hexagonal cadmium(II) telluride / r2SCAN meta-GGA / calculated band gap: 1.20 eV; vs observed: CdTe (P63mc): band gap = 1.47 eV (film, UV-Vis absorption)
CaNi2Zn2 (space group I4/mmm) / AM05 / density of states N(E) averaged over approximately E_F ± 0.2 eV: 0.470 states/eV per atom
Sr2CaInN (space group P4/mmm) / MACE-MPA-0 (machine-learned potential) / bulk modulus B_0: 40 GPa
MoW3Se12 (space group R-3) / HSE06 hybrid DFT / enthalpy of formation: -0.15 eV per atom
CoPS (cobalt phosphosulphide) (space group Pmn2_1), under uniaxial strain of +2% in the [100] direction / PET-OMat-S (machine-learned potential) / volume: 13.7 Å^3/atom
NbSbP2O10 (space group P4mm), biaxial ε_∥ = -1.6%, (001) plane / DFT (PBEsol) / strain energy: 7.191 meV atom⁻¹ / half-trace of the in-plane stress tensor (compression negative): -6.253 GPa
Lu4Te5S (space group Pm) / HSE06 hybrid DFT / calculated band gap: 1.50 eV
BP (boron monophosphide) (space group P-6m2), under uniaxial strain of -2% in the [1-100] direction / GFN1-xTB (tight binding) / calculated band gap: 0.71 eV; vs observed: unstrained BP (zinc blende, F-43m): band gap = 2.0 eV
Ag2ZnPbTe4 (space group I-4) / r2SCAN meta-GGA / theoretical density: 6.280 g cm⁻³ / mean nearest-neighbor separation: 2.716 Å / lattice parameter a: 6.452 Å / lattice parameter c: 12.69 Å / mean Te-site bond distance (CN = 4): 2.781 Å
InAl2N3 (space group Imm2) / vdW-DF-cx / volume: 12.0 Å^3/atom
VPtS3Te (space group P3m1) / r2SCAN+rVV10 / enthalpy of formation: -0.65 eV per atom
MgSiO3 (space group R32) / LMBJ (remark: doubtful) / reciprocal of the direction-averaged inverse hole effective mass: 3.443 m_e
InAl2P2As (space group P3m1), +1.5% biaxial strain in the (10-10) plane / DFT (PBEsol) / frequency of the lowest Γ-point optical mode (negative values denote imaginary frequencies): 55.10 cm^-1 / Tr(κ_L)/3 at 300 K: 19.49 W/mK / κ_L perpendicular to c at 300 K: 23.00 W/mK / κ_L along the c axis at 300 K: 12.48 W/mK / isotropic average of the lattice thermal conductivity tensor at 300 K in the absence of isotopic disorder: 19.51 W/mK
WTi2Al (space group P4_2/mmc) / r2SCAN+SOC / density of states N(E) averaged over approximately E_F ± 0.2 eV: 1.317 states/eV per atom
Ti2Sn3S7Se3 (space group P3m1), under uniaxial strain of +1.5% in the [11-20] direction / PET-OMAD-S+D3(BJ) (machine-learned potential) / frequency of the lowest Γ-point optical mode (negative values denote imaginary frequencies): 20.47 cm^-1
Ca2In2S5 (space group P-3m1) / PET-MAD-S 1.6+D3(BJ) (machine-learned potential) / frequency of the lowest Γ-point optical mode (negative values denote imaginary frequencies): 29.10 cm^-1
PtAg5 (space group P-6m2) / r2SCAN meta-GGA / room-temperature resistivity: 2.7 μΩ cm
Ca2Cu2AsBi (space group Amm2) / r2SCAN meta-GGA / lattice parameter a: 8.116 Å / lattice constant b: 4.376 Å / lattice parameter c: 7.573 Å / theoretical density: 6.065 g cm⁻³ / mean nearest-neighbor separation: 2.740 Å / average nearest-neighbor distance around Bi (CN = 3): 2.525 Å
Hf2CGe (space group R3m) / DFT (PBEsol) / direction-averaged ρλ: 11.87 10⁻¹⁶ Ω m² / basal-plane resistivity scaling figure of merit (ρ_0λ): 10.36 10⁻¹⁶ Ω m² / (ρλ)_c: 16.75 10⁻¹⁶ Ω m² / polycrystalline Poisson's ratio ν (Hill average): 0.236 / polycrystalline longitudinal sound velocity: 5.040 km s⁻¹ / v_t (polycrystal): 2.963 km s⁻¹
Al5N2As3 (space group Imm2) / PET-MAD-S 1.6 (machine-learned potential) / frequency of the lowest Γ-point optical mode (negative values denote imaginary frequencies): 99.69 cm^-1
TaCu2Al (space group P4/mmm) / r2SCAN meta-GGA / calculated band gap: 0.00 eV
BaLaNO (space group R3m), biaxial ε_∥ = +1.5%, (10-10) plane / HSE06 hybrid DFT / calculated minimum direct band gap: 2.127 eV / strain energy: 3.130 meV atom⁻¹ / half-trace of the in-plane stress tensor (compression negative): 1.782 GPa
C11b TaNi2 / MACE-MPA-0 (machine-learned potential) / enthalpy of formation: -0.33 eV per atom
RbCsAg3AuAs2 (space group Cm), at the lattice parameters of RbCsAg3AuP2 / DFT (PBEsol) (remark: doubtful) / mean clamped-ion dielectric constant: 9.876 / n_∞ (orientational average): 3.143